DFT results

Formula  Symmetry  Theory  Result  experiment
Co4Nb2O9  P-3c1  r2SCAN+U  largest spin moment within a sphere 2.59 μB; best other order less best altermagnet -1.0 meV per magnetic atom  ordered moment 2.32 μB (trigonal, for Co, neutron diffraction)
Sr₃In₄Sn₂  No. 12  r2SCAN meta-GGA  nearest neighbours (In–In) 2.88 Å; nearest neighbours (In–Sn) 2.94 Å; nearest neighbours (Sr–In) 3.31 Å; nearest neighbours (Sr–Sn) 3.38 Å  -